We ran HSE06 on a S substitutional on Sb in Ga$_{4}$GeSb$_{2}$Se (space group I$\bar{4}$2m) (1 in 10) (remark: doubtful: the k-mesh, or the interpolation on it, may be too coarse) and found that its calculated maximum bandgap in the neighbourhood of the Fermi energy is 0.605 eV.
When a Te substitutional on I (site 1 of 2) in rubidium potassium lead iodide (RbKPb$_{2}$I$_{6}$) (space group R3) (1 in 18) is calculated with HSE06, the calculated maximum bandgap in the neighbourhood of the Fermi energy is 1.491 eV, the calculated energy gap between occupied and unoccupied states is 0.890 eV, the total spin moment per cell is 1 μ_B and the largest on-site spin moment is 0.681 μ_B.
When an As substitutional on Se (site 3 of 7) in magnesium cadmium mercury selenide (Mg$_{2}$Cd$_{4}$HgSe$_{7}$) (space group R3m) (1 in 28) is calculated with sX-LDA (remark: doubtful), the calculated maximum bandgap in the neighbourhood of the Fermi energy is 0.776 eV, the total spin moment per cell is 0.000 μ_B and the largest on-site spin moment is 0.000 μ_B.
We ran HSE06 on trigonal Pb3SSeTe (space group P3m1) and found that its calculated maximum bandgap in the neighbourhood of the Fermi energy is 0.959 eV and its calculated energy gap between occupied and unoccupied states is 0.959 eV.
When a H substitutional on O in cubic calcium metasilicate perovskite (space group Pm$\bar{3}$m) (1 in 24) is calculated with SCAN, the calculated maximum bandgap in the neighbourhood of the Fermi energy is 3.441 eV and the calculated energy gap between occupied and unoccupied states is 0.745 eV.
We ran HISS on neutral He in an interstitial position in cesium zinc sulfide (Cs$_{2}$ZnS$_{2}$) (space group Ibam) (30-atom cell) and found that its calculated maximum bandgap in the neighbourhood of the Fermi energy is 4.147 eV and its calculated energy gap between occupied and unoccupied states is 4.147 eV.
Experimentally, undoped SiO2 (phase not stated) has a band gap of 9.0 eV (300 K). We ran r2SCAN on Ga substituting for Si (site 3 of 4) in SiO2 (space group P21/c) (1 in 16) and found that its calculated maximum bandgap in the neighbourhood of the Fermi energy is 5.725 eV and its calculated energy gap between occupied and unoccupied states is 0.323 eV.
When a neutral vacant Pb site (next to 3 S and 3 Te) in Pb$_{3}$S$_{2}$Te (space group P$\bar{1}$) (24-atom cell) is calculated with HSE06, the calculated maximum bandgap in the neighbourhood of the Fermi energy is 1.154 eV and the calculated energy gap between occupied and unoccupied states is 0.000 eV.
When a neutral S-on-Pd antisite in PdGeS (space group Pca2$_{1}$) (24-atom cell) is calculated with HSE12s, the calculated maximum bandgap in the neighbourhood of the Fermi energy is 0.489 eV and the calculated energy gap between occupied and unoccupied states is 0.489 eV.
We ran HSE06 on AgCuAsO$_{4}$ (space group I$\bar{4}$) and found that its calculated maximum bandgap in the neighbourhood of the Fermi energy is 2.536 eV, its calculated energy gap between occupied and unoccupied states is 2.536 eV and its largest on-site spin moment is 0.770 μ_B.
When an In substitutional on Hf (8-fold site) in Hf$_{3}$GeO$_{8}$ (space group I$\bar{4}$2m) (1 in 12) is calculated with HSE12s, the calculated maximum bandgap in the neighbourhood of the Fermi energy is 5.955 eV, the calculated energy gap between occupied and unoccupied states is 0.000 eV, the total spin moment per cell is 1 μ_B and the largest on-site spin moment is 0.164 μ_B.
When F substituting for O in Ba2LaTaO6 (space group R-3) (1 in 18) is calculated with optB88-vdW, the calculated maximum bandgap in the neighbourhood of the Fermi energy is 3.722 eV and the calculated energy gap between occupied and unoccupied states is 0.000 eV.
When cesium vanadium fluoride (Cs$_{2}$VF$_{4}$) (space group I4/mmm) is calculated with PBEsol+U (remark: not the ground state), the calculated maximum bandgap in the neighbourhood of the Fermi energy is 1.897 eV and the calculated energy gap between occupied and unoccupied states is 1.897 eV.
When a neutral Se-on-Hg antisite in HgZn2Se2Te (space group P3m1) (24-atom cell) is calculated with HSE06, the calculated maximum bandgap in the neighbourhood of the Fermi energy is 1.260 eV and the calculated energy gap between occupied and unoccupied states is 1.260 eV.
When a neutral Al-on-Ga antisite (site 5 of 5) in Ga$_{5}$AlAs$_{3}$Sb$_{3}$ (space group Pm) (24-atom cell) is calculated with PBEsol0, the calculated maximum bandgap in the neighbourhood of the Fermi energy is 0.960 eV and the calculated energy gap between occupied and unoccupied states is 0.960 eV.
When a neutral vacant Sr site in strontium chromium tantalum oxide (Sr$_{2}$CrTaO$_{6}$) (space group I4/m) (30-atom cell) is calculated with HSE06 (remark: not the ground state; doubtful: the run may have ended in a false, metastable or unconverged electronic or spin state), the calculated maximum bandgap in the neighbourhood of the Fermi energy is 1.359 eV, the calculated energy gap between occupied and unoccupied states is 0.000 eV and the largest on-site spin moment is 2.484 μ_B.
We ran r2SCANh on Ge substituting for Bi (6-fold site) in SrBi2TiO6 (space group R3) (1 in 6) and found that its calculated maximum bandgap in the neighbourhood of the Fermi energy is 1.270 eV, its calculated energy gap between occupied and unoccupied states is 1.270 eV, its total spin moment per cell is 1 μ_B and its largest on-site spin moment is 0.324 μ_B.
When a S substitutional on O (site 1 of 3) in calcium aluminum tantalum oxide (Ca$_{2}$AlTaO$_{6}$) (space group P2$_{1}$/c) (1 in 24) is calculated with PBEsol, the calculated maximum bandgap in the neighbourhood of the Fermi energy is 3.455 eV and the calculated energy gap between occupied and unoccupied states is 3.455 eV.
When HfTiS$_{3}$Se (space group P$\bar{1}$) is calculated with r2SCAN0 (remark: doubtful: a reported test of magnetic order or of stability may not show what is said of it), the calculated maximum bandgap in the neighbourhood of the Fermi energy is 1.479 eV and the calculated energy gap between occupied and unoccupied states is 1.479 eV.
When a Se substitutional on Sb in GaAl$_{2}$P$_{2}$Sb (space group Imm2) (1 in 5) is calculated with HSE06, the calculated maximum bandgap in the neighbourhood of the Fermi energy is 1.655 eV and the calculated energy gap between occupied and unoccupied states is 0.000 eV.
We ran DSH on a Sr substitutional on La in cesium rubidium lanthanum oxide (CsRbLa$_{2}$O$_{4}$) (space group P$\bar{6}$m2) (1 in 8) and found that its calculated maximum bandgap in the neighbourhood of the Fermi energy is 4.153 eV, its total spin moment per cell is 1 μ_B and its largest on-site spin moment is 0.206 μ_B.
When a Cl substitutional on Se in Cd$_{3}$S$_{2}$Se (space group Fdd2) (1 in 4) is calculated with HSE06, the calculated maximum bandgap in the neighbourhood of the Fermi energy is 1.565 eV and the calculated energy gap between occupied and unoccupied states is 0.000 eV.
When InGa$_{2}$As$_{2}$Sb (space group Cm) is calculated with r2SCAN, the calculated maximum bandgap in the neighbourhood of the Fermi energy is 0.271 eV and the calculated energy gap between occupied and unoccupied states is 0.271 eV.
As measured, CrI3 (R-3) has an ordered moment of 3 μB (for Cr, 4 K, neutron powder diffraction). As measured, CrI3 (phase not stated) has an optical gap of 1.3 eV (single crystal, 1.5 K, absorption edge, in saturating magnetic field, optical absorption). When chromium triiodide (space group P$\bar{3}$1m) is calculated with HSE06+D3(BJ), the calculated maximum bandgap in the neighbourhood of the Fermi energy is 1.771 eV, the calculated energy gap between occupied and unoccupied states is 1.771 eV and the largest on-site spin moment is 3.268 μ_B.